TiP2S6 (R3, No. 146) by r2SCAN -> volume 23.4 A^3/atom [measured: TiP2S6 (Fdd2): volume = 24.13 Å³/atom (diffraction)]